Computed values

When Al3InN4 (Cm) is calculated with DFT-r2SCAN, the shear modulus is 103 GPa and the modulus of elasticity in tension is 261 GPa. When NV2Zr (P4/nmm) is calculated with DFT-r2SCAN, the shear modulus is 92 GPa and the modulus of elasticity in tension is 237 GPa. We ran r2SCAN+rVV10 on AsNd4Te3 (Cmmm) and found that its shear modulus is 34 GPa and its modulus of elasticity in tension is 87 GPa. When BaPd3Si (Imma) is calculated with r2SCAN+rVV10, the shear modulus is 28 GPa and the modulus of elasticity in tension is 77 GPa. When K2CdSnO4 (P2/c) is calculated with r2SCAN+rVV10, the shear modulus is 49 GPa and the modulus of elasticity in tension is 127 GPa. When CsCl-type ZnZr is calculated with DFT (LDA), the shear modulus is 51 GPa and the modulus of elasticity in tension is 134 GPa. We ran r2SCAN+rVV10 on Ag4Se5Sn (P-1) and found that its shear modulus is 8 GPa and its modulus of elasticity in tension is 22 GPa. When Rb2NiO2 (I4/mmm) is calculated with r2SCAN+rVV10, the shear modulus is 13 GPa and the modulus of elasticity in tension is 35 GPa. When F48Sb7Te16W (P1) is calculated with r2SCAN+rVV10, the shear modulus is 7 GPa and the modulus of elasticity in tension is 18 GPa. When CaAl12 (I4/mmm) is calculated with DFT-r2SCAN, the shear modulus is 32 GPa and the modulus of elasticity in tension is 85 GPa. We ran DFT-r2SCAN on As4CdGa4S (R3m) and found that its shear modulus is 40 GPa and its modulus of elasticity in tension is 100 GPa. When In23Sc8Sr (P4/mmm) is calculated with DFT-r2SCAN, the shear modulus is 24 GPa and the modulus of elasticity in tension is 64 GPa. When Ga2O3 (Pbcn) is calculated with DFT-r2SCAN, the shear modulus is 108 GPa and the modulus of elasticity in tension is 281 GPa. As measured, Ga2O3 (C2/m) has a shear modulus of 79.9 GPa (single crystal, resonant ultrasound spectroscopy). As measured, Ga2O3 (β, C2/m) has a Young's modulus of 228 GPa (single crystal). When CrRu3 (P6_3/mmc) is calculated with DFT-r2SCAN, the shear modulus is 147 GPa and the modulus of elasticity in tension is 366 GPa. When BiPd2 (I4/mmm) is calculated with DFT-r2SCAN, the shear modulus is 22 GPa and the modulus of elasticity in tension is 63 GPa. We ran DFT-r2SCAN on MnP-type AsCo and found that its shear modulus is 86 GPa and its modulus of elasticity in tension is 219 GPa.